First-principles data

DFT-r2SCAN run on Ti2N (space group P-3m1) finished: cell volume per atom = 12.3 A^3/atom [measured: Ti2N (I41/amd): volume 12.58 Å³/atom (diffraction)]
DFT-PBEsol run on C15 TiCr2, (001)-plane biaxial strain: +1.5% finished: cell volume per atom = 13.2 A^3/atom [measured: unstrained TiCr2 (P63/mmc): volume 14.05 Å³/atom (diffraction)]
N12 run on ordered Cs0.5Rb1.5Te (space group P-4m2) finished: cell volume per atom = 54.0 A^3/atom
SevenNet-l3i5 (machine-learned potential) run on Y2ZrNiCu2Al3 (space group Amm2) finished: cell volume per atom = 18.0 A^3/atom
N12 run on Pd3Ag (space group R-3m) finished: cell volume per atom = 15.3 A^3/atom
r²SCAN+D3(BJ) run on TiPtS3Te (space group P3m1) finished: cell volume per atom = 21.0 A^3/atom
PET-MAD-S 1.6+D3(BJ) (machine-learned potential) run on InBN2 (space group I-42d) finished: cell volume per atom = 9.5 A^3/atom
DFT-r2SCAN run on TaW2ReP4 (space group P-6m2) finished: cell volume per atom = 14.7 A^3/atom